DFT results

| Formula | Space group | Case | experiment | Theory | Remark | Volume [Å³/atom] |
|---|---|---|---|---|---|---|
| hexagonal Au6CSi2 | P-62m, No. 189 | - | - | PET-OMat-S (machine-learned potential) | - | 17.4 |
| orthorhombic Ta2NbSi6 | C222, No. 21 | (001)-plane biaxial strain: +2.4% | - | PET-OMAD-S (machine-learned potential) | - | 14.9 |
| rhombohedral TaWB2 | R-3m, No. 166 | - | - | PBEsol | - | 11.3 |
| rhombohedral ordered Mg0.5Zn0.5Te | R3m, No. 160 | - | - | MACE-MPA-0 (machine-learned potential) | - | 32.2 |
| trigonal ordered NbW0.5Mo0.5S4 | P3m1, No. 156 | (0001)-plane biaxial strain: +3% | - | GFN1-xTB (tight binding) | doubtful: it relaxed to a cell whose proportions differ from the given one's by over 8% | 17.7 |
| beta-quartz SiO2 | - | - | volume = 13.23 Å³/atom (diffraction) | non-SCC DFTB (tight binding) | - | 13.0 |
| tetragonal Ba2ScNbO6 | P4/mmm, No. 123 | - | - | PBEsol | - | 13.9 |
| monoclinic SrC2N2S2 | C2/c, No. 15 | (001)-plane biaxial strain: -2% | unstrained SrC2N2S2 (C2/c): volume = 19.12 Å³/atom (diffraction) | PET-OMAD-S (machine-learned potential) | - | 18.1 |
| orthorhombic Bi2Se3 | Pnma, No. 62 | - | volume = 28.11 Å³/atom (diffraction) | CHGNet 0.3.0+D3(BJ) (machine-learned potential) | - | 26.2 |
| rhombohedral ordered Hf0.5Zr0.5C | R-3m, No. 166 | - | - | PET-OMAD-S (machine-learned potential) | - | 12.5 |
| tetragonal KNa2AgO2 | I4mm, No. 107 | - | - | PBE+D3 | - | 18.4 |
| TiNb | Cmmm | +2% biaxial strain in the (010) plane | - | PBE | - | 17.8 |
| trigonal InB2N2P | P3m1, No. 156 | - | - | MACE-MPA-0 (machine-learned potential) | - | 10.9 |
| Sr2PbHfO6 | P4/mmm | - | - | r²SCAN | - | 14.6 |
| Sc2CH2 | I-4m2 | - | - | r²SCAN | - | 17.2 |
| orthorhombic TiTaSi4 | F222, No. 22 | (001)-plane biaxial strain: -4.5% | - | SevenNet-l3i5 (machine-learned potential) | - | 13.6 |
| chalcopyrite CuBS2 | - | (001)-plane biaxial strain: -2.4% | - | PET-OMAD-S (machine-learned potential) | - | 13.4 |
| CaPbTi2O6 | I4mm | - | - | MACE-MPA-0 (machine-learned potential) | - | 13.6 |
| CuMg | Pm-3m | - | - | AM05 | - | 15.2 |
| orthorhombic FeCoNi2 | Pmma, No. 51 | (001)-plane biaxial strain: +1.6% | - | MACE-MPA-0 (machine-learned potential) | - | 11.5 |
| Ti2NiSn | Ama2 | - | - | PET-OMat-S (machine-learned potential) | - | 16.5 |
| trigonal NbCrMo | P3m1, No. 156 | - | - | revPBE | - | 15.4 |
| cubic ordered Cd0.75Zn0.25Se | P-43m, No. 215 | - | - | PBEsol | - | 26.7 |
| Fe2PtPd | P4/mmm | -3% biaxial strain in the (100) plane | - | optB86b-vdW | - | 13.2 |